Calculated properties

With r2SCAN+rVV10, we obtain for ZrVBi (I4/mmm, #139) a volume of 22 Å³/atom. With DFT-r2SCAN, we obtain for CoPt3Cu2 (P4/mmm, #123) a volume of 13 Å³/atom. With DFT-r2SCAN, we obtain for Cu15Sb4SiTe20 (I-4, #82) a volume of 27 Å³/atom. With DFT-r2SCAN, we obtain for Ni9Pd2B10 (C2/m, #12) a volume of 9 Å³/atom. Calculations on CrV2Te3 (P63/mcm) with r2SCAN+rVV10 yield a volume of 23 Å³/atom. Calculations on CsAg2VSeS3 (Pna21, #33) with r2SCAN+rVV10 yield a volume of 27 Å³/atom. With DFT-r2SCAN, we obtain for Hf12Ta24CuC30 (C2/m, #12) (spin-unpolarized) a volume of 12 Å³/atom. With DFT-r2SCAN, we obtain for L21 TbCu2In a volume of 18 Å³/atom. Experimentally, it has a volume of 18.10 Å³/atom (diffraction).